Benchmark for Ba2Eu3Cu2Mn2O12 (I4/mmm)

### Volume
| source | value | notes |
|---|---|---|
| r²SCAN+U | 12.62 Å³/atom | calculated |
| experiment | 12.66 Å³/atom | diffraction |